Experimentally, P2O5 (Fdd2) has a volume of 12.45 Å³/atom (diffraction). At the DFT-PBE level, phosphoric anhydride (space group Fdd2, no. 43) shows a volume of 14 Å³ per atom.
According to DFT (r2SCAN), MnNiGe (space group P4/nmm, no. 129) has a volume of 13 Å³ per atom.
According to r2SCAN+rVV10, Na3Mn3SbP2 (space group P4/nmm, no. 129) has a volume of 20 Å³ per atom.
At the r2SCANh level, strontium lutetium oxide (space group Cmcm, no. 63) shows a volume of 14 Å³ per atom.
According to DFT-PBE, Nb2RuB2 (space group P4/mnc, no. 128) has a volume of 12 Å³ per atom.
According to r2SCAN+rVV10, TlScSe2 (space group P63/mmc, no. 194) has a volume of 26 Å³ per atom.
According to r2SCAN+rVV10, MnCrSeS (space group Cm) has a volume of 18 Å³ per atom.
At the DFT-PBE level, strontium pyrosulfate (space group C2/c, no. 15) shows a volume of 17 Å³ per atom.
According to DFT (r2SCAN), CsCr5Se8 (space group C2/m, no. 12) has a volume of 23 Å³ per atom.
At the DFT (r2SCAN) level, Mg2CdWO6 (space group R3, no. 146) shows a volume of 11 Å³ per atom.
According to DFT-PBE, LaNiGeH (space group I41md, no. 109) has a volume of 16 Å³ per atom.
According to DFT (r2SCAN), W4IrB4 (space group C2/m, no. 12) has a volume of 11 Å³ per atom.
According to DFT-PBE, Zr2Ir7Te (space group I4/mmm, no. 139) has a volume of 18 Å³ per atom.
At the DFT (r2SCAN) level, beta-niobium hemicarbide (space group P-31m, no. 162) shows a volume of 14 Å³ per atom.
At the r2SCAN+U level, VO2F (space group Pm) shows a volume of 12 Å³ per atom.
At the DFT (r2SCAN) level, Lu4C3 (space group I-43d) shows a volume of 16 Å³ per atom.
According to DFT (r2SCAN), RbTaWO6 (space group Imma, no. 74) has a volume of 15 Å³ per atom.
At the DFT (r2SCAN) level, KCu3Cd(CN)6 (space group P312, no. 149) shows a volume of 19 Å³ per atom.
At the DFT (r2SCAN) level, YbCuAl2 (space group R-3m, no. 166) shows a volume of 18 Å³ per atom.
At the DFT (r2SCAN) level, Ba2La3Sb3As (space group P63/mcm, no. 193) shows a volume of 35 Å³ per atom.
At the DFT (r2SCAN) level, Mn3FeSb4 (space group C2/m) shows a volume of 21 Å³ per atom.
At the DFT (r2SCAN) level, Mn2F5 (space group C2/c) shows a volume of 13 Å³ per atom.
At the DFT-PBE level, Ta4VSi3 (space group I4/mcm) (no spin) shows a volume of 15 Å³ per atom.
According to DFT (r2SCAN), U4Os7Be6 (space group Im-3m, no. 229) has a volume of 15 Å³ per atom.